Computed values

Compound & Space group & System & experiment & Method & Remark & Result \\
\hline
Li2AgF4 & Cmmm & - & - & GGA-PBE & - & calculated VBM–CBM gap 0.00 eV \\
Cd3 Ni3 Te4 & Pm, No. 6 & (010) biaxial strain, ε = -0.8% & - & GGA-PBEsol & - & volume per atom 21.9 Å³/atom \\
WTaN2 & P3m1 & - & - & GGA-PBE & - & near-Fermi-level density of states (DOS, window half-width ≈ 0.2 eV) 0.751 states/eV per atom; average Fermi velocity 2.807 10⁵ m/s \\
B2 RuAl & Pm-3m & - & formation enthalpy = -124.1 kJ/mol, or -0.6431 eV/atom (powder, direct synthesis calorimetry) & GGA-PBE & doubtful: it includes the strain energy of another functional's geometry & enthalpy of formation -0.61 eV per atom \\
ordered Cd$_{0.75}$Zn$_{0.25}$S & P3m1, No. 156 & cell parameters taken from Cd$_{3}$ZnSe$_{4}$ & - & PBE0@PBE & - & calculated direct band gap 2.621 eV \\
Au1 H1 O2 & - & two-dimensional crystal, -0.75% uniaxial strain along the shortest lattice vector & - & GGA-PBEsol & - & calculated VBM–CBM gap 1.37 eV \\
Mo1 Se1 Te1 & - & two-dimensional crystal & - & DFT-LDA & - & average in-plane Young's modulus of the sheet 105.4 N/m \\
Ca1 O4 Sr1 V1 & I4mm, No. 107 & strained +2.25% in shear between [001] and [110] & - & GGA-PBE & - & avg. NN distance r$_{NN}$ 2.064 angstrom; shortest bond length from O to its first coordination sphere 1.889 angstrom; maximum first-shell O–neighbour separation r$_{max}$ 2.080 angstrom \\
chalcopyrite-type LiPN$_{2}$ & - & - & - & optB88-vdW & - & calculated VBM–CBM gap 3.90 eV \\
ordered WSe$_{1.75}$Te$_{0.25}$ & Cm, No. 8 & (100) biaxial strain, ε = +2.4% & - & PBE+D3(BJ) & - & calculated VBM–CBM gap 0.74 eV \\
SnGe3Se4 & - & sheet, +0.8% biaxial strain in its plane & - & HSE06@PBE & - & calculated VBM–CBM gap 1.66 eV \\
hexagonal tantalum disilicide & - & (11$\bar{2}$0) biaxial strain, ε = -2.25% & - & GGA-PBEsol & - & strain along the (11$\bar{2}$0) plane normal 1.069 % \\
YSc2InN4 & I-4m2 & +2.25% biaxial strain in the (001) plane & - & GGA-PBEsol & - & strain energy 12.99 meV per atom; average in-plane normal stress (+ tensile, − compressive) 7.267 GPa \\
ordered AlP$_{0.5}$As$_{0.5}$ & P$\bar{4}$m2, No. 115 & - & - & RPBE & - & volume per atom 22.7 Å³/atom \\
ordered GeS$_{0.25}$Se$_{0.5}$Te$_{0.25}$ & Pm, No. 6 & (001) biaxial strain, ε = -0.5% & - & PW91 & - & calculated direct band gap 0.655 eV \\
beta-gallium(III) nitride & - & - & band gap = 3.3 eV (cubic) & GW (G0W0@PBEsol) & - & calculated direct band gap 2.924 eV \\
Pb1 Se1 Sn1 Te1 & P4/mmm, No. 123 & under uniaxial strain of +1% in the [110] direction & - & GGA-PBE & - & strain energy 1.078 meV per atom; uniaxial stress (+ tensile, − compressive) 1.050 GPa \\
Al2 O6 Sn1 Zn1 & P$\bar{3}$m1, No. 164 & (0001) biaxial strain, ε = +1% & - & PBE+D3(BJ) & - & strain energy 2.003 meV per atom; average in-plane normal stress (+ tensile, − compressive) 2.793 GPa \\
ordered Ge$_{1.5}$Si$_{1.5}$N$_{4}$ & Pm, No. 6 & at p = 2 GPa & - & PBE0 & - & calculated direct band gap 5.745 eV \\
zirconium mononitride & Fm$\bar{3}$m, No. 225 & cell parameters taken from NbN & - & LAK & - & near-Fermi-level density of states (DOS, window half-width ≈ 0.2 eV) 0.294 states/eV per atom; average Fermi velocity 11.20 10⁵ m/s \\
MgCuO2 & Cmme & - & - & GGA-PBEsol & - & volume per atom 9.3 Å³/atom \\
Y2O3 & P21/m & - & Y2O3 (Ia-3): volume = 14.90 Å³/atom (295 K, diffraction) & MACE-MPA-0 (machine-learned potential) & - & volume per atom 14.1 Å³/atom \\
Mn5 Si3 & P6$_{3}$/mcm, No. 193 & +2% [11$\bar{2}$0] uniaxial strain, lateral dimensions fixed & - & GGA-PBEsol & doubtful & strain energy 5.783 meV per atom \\
ThP2 & P4/nmm & - & - & r2SCAN meta-GGA & - & ρ$_{calc}$ 7.370 g/cc; avg. NN distance r$_{NN}$ 2.868 angstrom; unit cell dimension a 3.975 angstrom; c-axis lattice parameter 8.385 angstrom; first-shell ⟨d⟩ at the P site 2.934 angstrom \\